Relaxed structures from a DFT study of rutile GeO2 (P42/mnm) with Nb on 6.25% of the Ge sites (2.2×10²¹ cm⁻³); periodic array of neutral dopants, at the undoped r2SCAN lattice

They can include metastable forms, forms that only their symmetry keeps from distorting, and reference structures, such as a clean host or a free molecule. Many lattices were held, and may come from another functional.

A doped cell (Ge15NbO32, net moment 1 μB), relaxed in r2SCAN on the undoped crystal's lattice:
{"group": "Fmmm", "cell": {"a": 11.48, "b": 12.478, "c": 12.478}, "sites": [["Ge", "4b", 0, 0, 0.5], ["Ge", "8c", 0, 0.25, 0.25], ["Ge", "8f", 0.25, 0.25, 0.25], ["Ge", "8g", 0.2456, 0, 0.5], ["Ge", "16n", 0.1261, 0, 0.2504], ["Ge", "16o", 0.1258, 0.2461, 0.5], ["Nb", "4a", 0, 0, 0], ["O", "8h", 0, 0.1501, 0.5], ["O", "8h", 0, 0.1595, 0], ["O", "16k", 0.25, 0.0983, 0.25], ["O", "16m", 0, 0.0968, 0.2472], ["O", "16n", 0.123, 0, 0.4024], ["O", "16n", 0.1356, 0, 0.1002], ["O", "16o", 0.2493, 0.1531, 0], ["O", "32p", 0.1247, 0.2489, 0.3473]]}
